Calculated properties

According to GFN1-xTB (tight binding), SnSi3Ge4 [I-42m] has a V/N of 24 Å3/atom.

According to AM05, a 2D sheet of Cd3ZnF8 has a theoretical electronic band gap of 4.0 eV.

According to PBEsol, Sr3VMnO8 [R3m] (+3% biaxial strain in the (0001) plane) has a largest local spin magnetic moment μ_spin of 1.583 Bohr magnetons, a strain energy per atom of 8.953 meV/atom and a mean in-plane normal stress in the tension-positive convention of 3.555 GPa.

At the PBE level, Sr3Ni2O5 [Immm] (+1.2% biaxial strain in the (100) plane) shows a longest Ni bond length in the first coordination shell of 1.961 Å and a strain along the (100) plane normal of -0.741 %.

According to PBEsol, CaMg2Sb2 [P-3m1] has a static k value of 17.

At the PBE level, Al5N4As [I-4] shows a V/N of 13 Å3/atom.

At the LDA level, a 2D sheet of CdNi2Br6 shows an electron affinity of 5.4 eV.

At the PBEsol level, AuAg [Pmmn] (remark: doubtful) shows a density ρ of 15.09 g cm⁻³ and a length of lattice vector c of 5.775 Å.

At the LDA level, Sc3AlSi [Pm-3m] shows a V/N of 23 Å3/atom.

At the MACE-MPA-0 (machine-learned potential) level, GaAl6As6P [R3m] shows a second-order elastic constant C44 of 31.88 GPa.

At the r²SCAN level, Ag3In2Sn [P4/mmm] shows a cell parameter a of 3.115 Å, a length of lattice vector c of 12.92 Å, a density ρ of 8.901 g cm⁻³, an average nearest-neighbor distance ⟨dNN⟩ of 3.051 Å, a minimum first-shell distance around Ag of 3.036 Å and a longest Ag bond length in the first coordination shell of 3.158 Å.

According to PBE, Sr4PdPb [Pmn2_1] (-2.4% uniaxial strain along [010]) has a longest Pb bond length in the first coordination shell of 3.885 Å and a mean transverse normal strain of 0.735 %.

At the PBEsol level, In3ScAl2N6 [P31m] shows an effective mass of electrons of 0.19 m₀.

According to PBE, L12 TiPt3 [Pm-3m] (+1% biaxial strain in the (110) plane, other dimensions held) has a mean carrier speed at the Fermi energy of 2.726 10⁵ m/s, a strain energy per atom of 5.641 meV/atom and a mean in-plane normal stress in the tension-positive convention of 5.599 GPa.

At the PBEsol level, a sheet of TaS2 shows a WF of 5.1 eV.

Experiment gives unstrained Cr2O3 (R-3c) a band gap of 3.4 eV. At the WC level, eskolaite (chromium(III) oxide) (+2% biaxial strain in the (10-10) plane, other dimensions held) shows a theoretical electronic band gap of 1.5 eV.